Calculated properties

Q: What does HSE06@PBE give for a sheet of WSeTe in P-3m1 (2 layers)?
A: The electron affinity is 3.79 eV.

Q: What does PBE give for cubic CrLiCsO4(110) surface in F-43m (5.8 Å thick) (remark: doubtful)?
A: The valence band maximum below the vacuum level is 5.49 eV.

Task: estimate the LDA result for trigonal ordered Ga0.5Al0.5As0.5Sb0.5(11-20) surface in P3m1 (8.4 Å thick) (remark: doubtful: it includes the strain energy of another functional's geometry).
Answer: surface formation energy 0.58 J m⁻²

Q: What does SevenNet-l3i5 (machine-learned potential) give for monoclinic PbBaS2O6 in P2_1/m?
A: The bulk modulus is 34 GPa.

Q: What does optB86b-vdW give for a sheet of WMoS3Se in Pm (2 layers) (remark: doubtful)?
A: The valence band maximum below the vacuum level is 5.78 eV.

Task: estimate the PBEsol result for LaGe2TaO8 in I-4m2.
Answer: density 6.508 g/cm³, mean nearest-neighbour (NN) spacing 1.844 Å, lattice parameter a 6.973 Å, lattice constant c 6.225 Å and average distance from Ge to its 4 nearest neighbors 1.768 Å

Q: What does r²SCAN+D3(BJ) give for orthorhombic ordered Mg3Sb0.5P0.5As in Fmm2 (remark: doubtful: it includes the strain energy of another functional's geometry)?
A: The mixing enthalpy with respect to Pm Mg3PAs and Pm Mg3SbAs is -2.615 meV per atom.

Task: estimate the PBE0 result for tetragonal Li3BN2 in I4_1/amd.
Answer: calculated largest spacing between adjacent energy levels near the Fermi level 5.274 eV and calculated energy gap between occupied and unoccupied states 5.274 eV

Q: What does LDA give for monoclinic ordered Ta0.5Nb0.5MoAs4 in Cm?
A: The average volume per atom is 17.1 Å³ per atom.

Task: estimate the PBE+D4 result for a sheet of AlN.
Answer: highest zone-center phonon frequency of the computed cell 908.9 1/cm

Q: What does PBEsol give for the (10-10) surface of Pb3S2Se in P-3m1 (7.3 Å film)?
A: The electron affinity is 4.21 eV.

Q: What does PBE give for a (100) film of WMoGe2Si2 (about 8 Å thick (on the ordered crystal's own axes))?
A: The electronic DOS in a window of about ±0.2 eV centered on the Fermi energy is 0.661 states/eV per atom.

Q: What does r²SCAN give for orthorhombic Al2NiCo in Pmma?
A: The electronic DOS in a window of about ±0.4 eV centered on the Fermi energy is 0.512 states/eV per atom.

Q: What does LDA give for Bi_{Sn} in rhombohedral SnCdSb2 in R3m (1/7 substitution) (remark: doubtful: it includes the strain energy of another functional's geometry)?
A: The substitution energy E_sub is 0.54 eV.

Experiment gives NaNiO2 (C2/m) an ordered moment of 1 μB (monoclinic Jahn-Teller distorted layered structure, powder, for Ni, neutron diffraction).
Q: What does PBEsol give for O'3-NaNiO2 in C2/m?
A: The avg. Fermi velocity v_F is 1.445 10⁵ m/s and the maximum local spin moment is 0.701 μB.

Q: What does r²SCAN give for neutral O_{i} in monoclinic Cu3Se2 in Cm (30-atom supercell)?
A: The maximum atomic displacement in the host lattice is 0.476 Å.

Task: estimate the PBEsol result for a sheet of TaTe2.
Answer: lattice parameter a 3.646 Å, mean nearest-neighbour (NN) spacing 2.786 Å, out-of-plane distance between the outermost atoms 3.652 Å and average distance from Te to its 3 nearest neighbors 2.786 Å

Task: estimate the PBE result for a neutral N vacancy (next to 3 Sn) in Sn3Ge3N8 in R3 (28-atom cell).
Answer: average outward movement of the atoms coordinating the defect site -0.191 Å and maximum atomic displacement in the host lattice 0.193 Å

Task: estimate the PBE result for orthorhombic CoFeB2(010) surface in Amm2 (7.2 Å thick).
Answer: electronic DOS in a window of about ±0.2 eV centered on the Fermi energy 0.896 states/eV per atom, electron spin polarization in an energy window around E_F -50.16 % and maximum local spin moment 2.139 μB

Q: What does PBEsol give for B_{C} in rhombohedral C in R-3m ((111)-oriented, in-plane biaxial strain of +0.5%, 1 of 32 sites doped)?
A: The lattice parameter a is 2.528 Å, the lattice constant c is 6.178 Å, the average distance from the dopant site to its 4 nearest neighbors is 1.592 Å and the change in cell volume per atom is 0.340 %.

Q: What does PET-OMat-S (machine-learned potential) give for orthorhombic MoTi3CN in Imm2 (remark: without LO-TO splitting)?
A: The highest optical phonon frequency at Γ is 684 1/cm.

Task: estimate the PBEsol result for trigonal Ga3CuCo(11-20) surface in P3m1 (4.1 Å thick).
Answer: calculated E_gap 0.00 eV

Task: estimate the SevenNet-0 (machine-learned potential) result for orthorhombic ordered Cd0.6Zn0.2Hg0.2Se0.2Te0.8 in C222.
Answer: formation energy -0.45 eV per atom

Task: estimate the PBEsol result for orthorhombic Ni3Ta(001) surface (9.1 Å thick) (remark: doubtful: it includes the strain energy of another functional's geometry).
Answer: surface formation energy 2.95 J m⁻²

Q: What does r²SCAN+D3(BJ) give for monoclinic Ga2Al4Tl6S3Se9 in Cm?
A: The calculated E_gap is 0.81 eV.

Q: What does r²SCAN give for ilmenite SnCdO3(11-20) surface in R-3 (5.5 Å thick) (remark: doubtful: it includes the strain energy of another functional's geometry)?
A: The surface formation energy is 1.23 J m⁻².

Q: What does PET-OMat-S (machine-learned potential) give for a sheet of Al3BN4?
A: The average in-plane Young's modulus Y_2D is 131.2 N/m.

Task: estimate the LDA result for tetragonal Pt3Co2Rh in P4/mmm.
Answer: electronic DOS in a window of about ±0.2 eV centered on the Fermi energy 1.439 states/eV per atom, electron spin polarization in an energy window around E_F -17.44 % and maximum local spin moment 1.823 μB

Q: What does RPBE give for the (010) surface of YSc2N3 in C2/m (4.9 Å film) (remark: doubtful: it includes the strain energy of another functional's geometry)?
A: The surface formation energy is 2.45 J m⁻².

Task: estimate the r²SCAN result for neutral Va_{Nb} (site 3 of 4) in monoclinic VNb4Ta3N8 in Cm (32-atom supercell).
Answer: electronic DOS in a window of about ±0.4 eV centered on the Fermi energy 0.215 states/eV per atom

Task: estimate the r²SCAN+rVV10 result for a sheet of monoclinic ordered WSe1.5Te0.5 in P2_1/m (2 ML).
Answer: valence band maximum below the vacuum level 4.64 eV

Q: What does PBE give for the (11-20) surface of Cu2InScO4 in P-3m1 (8.3 Å film)?
A: The surface formation energy is 0.88 J m⁻².